Calculated properties

Task: estimate the DFT-PBEsol result for Pd2VZrSi4 [P4/mmm].
Answer: density 6.821 g/cm³, mean distance to the nearest neighbour 2.601 Å, lattice constant a 4.152 Å, lattice constant c 6.599 Å and mean distance from the V site to its 7 nearest neighbours 2.546 Å

Task: estimate the DFT-PBE result for SnSi7C8 [P3m1].
Answer: mean electron mass 0.38 m_e

Q: What does DFT-PBE give for TaNb2CN2 [Immm] (+1% uniaxial strain along [010])?
A: The theoretical band gap is 0.00 eV.

Q: What does DFT-r2SCAN give for Ti2HfVSi8 [C222]?
A: The density of states within about 0.4 eV of the Fermi level is 0.279 states/eV per atom.

Task: estimate the PW91 result for AgSbSeTe [P3m1] (ε_biax = +2% in the (0001) plane, all other strains zero) (remark: doubtful: the gap is so narrow that the bands may be crossed or inverted).
Answer: theoretical band gap 0.07 eV

Task: estimate the PET-OMat-S (machine-learned potential) result for MnCoPtNi [Pmm2].
Answer: volume 12.7 Å³/atom

Q: What does DFT-PBE give for SrBaMn2O5 [Pmmm]?
A: The net moment is 0.78 μB/atom.

Task: estimate the PBE+D3 result for Cd2SeTe [P3m1] (+1.6% biaxial strain in the (0001) plane).
Answer: volume 32.7 Å³/atom

Q: What does GFN1-xTB (tight binding) give for GeSi4C4Sn [P3m1] (-0.75% biaxial strain in the (0001) plane)?
A: The theoretical band gap is 0.00 eV.

In the lab, PtTi (Pm-3m) shows a = 3.192 Å (diffraction).
Q: What does DFT-PBE give for B2 PtTi [Pm-3m]?
A: The density is 12.55 g/cm³, the mean distance to the nearest neighbour is 2.753 Å, the lattice constant a is 3.179 Å and the mean distance from the Ti site to its 8 nearest neighbours is 2.753 Å.

Q: What does SCAN give for Au3InO2 [Pmma] (+2.25% [001] uniaxial strain)?
A: The density of states within about 0.4 eV of the Fermi level is 0.168 states/eV per atom.

Q: What does DFT-r2SCAN give for NiRuGe2 [Pmn21] (-2% (010) biaxial strain)?
A: The volume is 13.8 Å³/atom.

Q: What does DFT-PBEsol give for GeSiO4 [P21/c] (+1% [001] uniaxial strain)?
A: The theoretical smallest direct gap is 2.460 eV.

Task: estimate the DFT-PBEsol result for MoCr2O9 [Cmmm].
Answer: density of states within about 0.4 eV of the Fermi level 0.321 states/eV per atom

As measured, AlNi (Pm-3m) has a bulk modulus of 158 GPa.
Q: What does AM05 give for AlNi [R-3m] (initial structure: C2/m)?
A: The bulk modulus is 160 GPa.

Q: What does DFT-r2SCAN give for SnGe2Te3 [P-3m1] (+2% (0001) biaxial strain) (remark: doubtful: the gap is so narrow that the bands may be crossed or inverted)?
A: The theoretical smallest direct gap is 0.268 eV.

Task: estimate the SevenNet-0 (machine-learned potential) result for Ni4PtMn5 [P4/mmm] (remark: without LO-TO splitting).
Answer: top optical phonon 233 cm-1

Q: What does DFT-r2SCAN give for HfTiNbN3 [P-3m1]?
A: The lattice constant a is 3.112 Å, the lattice constant c is 15.19 Å, the density is 9.416 g/cm³ and the mean distance to the nearest neighbour is 2.179 Å.

Task: estimate the HSEsol result for a 2D sheet of ScTeCl (+3% in-plane biaxial strain) (remark: doubtful).
Answer: electron affinity 3.27 eV

When CaS (Fm-3m) is measured, the band gap is 4.52 eV (cubic, single crystal, indirect, optical absorption).
Q: What does HSE06@PBE give for rock-salt CaS [Fm-3m]?
A: The theoretical band gap is 3.60 eV.

As measured, Cu3Se2 (P-421m) has a volume of 17.56 Å³/atom (diffraction).
Task: estimate the DFT-PBEsol result for Cu3Se2 [P-421m].
Answer: volume 16.9 Å³/atom

Q: What does BLYP give for V2ZnO6 [C2/m]?
A: The energy of formation is -2.36 eV/atom.

Q: What does PET-OMat-S+D3(BJ) (machine-learned potential) give for Cs4CdPb3Br12 [Im-3m]?
A: The volume is 39.6 Å³/atom.

Task: estimate the DFT-PBEsol result for LuKS2 [R-3m] (ε_biax = +3% in the (10-10) plane, all other strains zero).
Answer: static permittivity 13.5

Q: What does SevenNet-0 (machine-learned potential) give for Ni2PtMn [Pmm2]?
A: The volume is 12.6 Å³/atom.

Q: What does DFT-PBEsol give for Cd7Si [P4/mmm] (+1% uniaxial strain along [001])?
A: The density is 8.226 g/cm³ and the mean transverse strain is -0.289 %.

Task: estimate the DFT-PBE result for ZrHf2Cr3N6 [Amm2].
Answer: net moment 0.65 μB/atom

Task: estimate the DFT-PBEsol result for Zn2GeSiN4 [P21] (+3% biaxial strain in the (001) plane, other dimensions held).
Answer: theoretical band gap 2.21 eV

Q: What does HSE03 give for Al3ScO6 [R3]?
A: The theoretical band gap is 6.88 eV.

Task: estimate the PET-OMat-S (machine-learned potential) result for CdZnTe2 [P-4m2] (+2.4% (001) biaxial strain) (remark: without LO-TO splitting).
Answer: top optical phonon 155 cm-1

Q: What does GFN1-xTB (tight binding) give for InGa5N6 [Cm] (-1.5% biaxial strain in the (001) plane)?
A: The volume is 13.4 Å³/atom.

Experimentally, HgKCl3 (phase not stated) has a formation enthalpy of -671.1 kJ/mol.
Q: What does TPSS give for HgKCl3 [Pm-3m] (remark: doubtful: it includes the strain energy of another functional's geometry)?
A: The energy of formation is -1.12 eV/atom.